First-principles data

Within GGA-PBEsol, GdYGe2 [Amm2, no. 38] (+1% equibiaxial strain in (100)) is found to have a mean atomic volume of 22.6 Å³ per atom.
An ultrathin sheet of Bi2Te3 was studied in PBEsol+D3(BJ), where its E_vac − E_VBM equals 5.29 eV.
Within MACE-MPA-0 (machine-learned potential), ZnSe [R3m, no. 160] is found to have a mean atomic volume of 23.8 Å³ per atom. Experimentally, ZnSe (F-43m) has a volume of 22.76 Å³/atom (diffraction).
Within GGA-PBE, In2NSb [Pmn21] (remark: doubtful) is found to have a near-Fermi-level density of states (DOS, window half-width ≈ 0.2 eV) of 0.280 states/eV per atom.
Within GGA-PBE, Hf3Pt [P63/mmc, no. 194] (at 5 GPa) is found to have a mean atomic volume of 19.3 Å³ per atom.
NaH [Fm-3m, no. 225] (ε_biax = +2% in the (001) plane, all other strains zero) was studied in PBE+D3(BJ), where its ΔE vs. the undeformed cell equals 2.044 meV atom⁻¹ and its mean in-plane stress σ_∥ (positive = tensile) equals 1.168 GPa.
MnZnTe2 [P-6m2] was studied in MACE-MPA-0 (machine-learned potential), where its wavenumber of the lowest-lying optical phonon at the Brillouin zone centre (negative if imaginary) equals -96.23 cm-1.
Within SevenNet-0+D3(BJ) (machine-learned potential), CdHgSTe [P3m1, no. 156] ([0001] axis strained uniaxially by +0.5%) is found to have a mean atomic volume of 30.3 Å³ per atom.
V2Te3 [R-3, no. 148] (-1% equibiaxial strain in (0001)) was studied in DFT-LDA, where its net magnetization equals 0.74 μ_B/atom.
Within r2SCAN+rVV10, Mo3C [Cmcm, no. 63] (at 6 GPa) is found to have a near-Fermi-level density of states (DOS, window half-width ≈ 0.2 eV) of 0.584 states/eV per atom.
SrPbNb2O6 [P4/mmm, no. 123] was studied in GGA-PBE, where its near-Fermi-level density of states (DOS, window half-width ≈ 0.2 eV) equals 0.324 states/eV per atom.
Within PET-MAD-S 1.6+D3(BJ) (machine-learned potential), BeIBr [Ima2] (-3.6% biaxial strain in the (001) plane) is found to have a mean atomic volume of 29.3 Å³ per atom.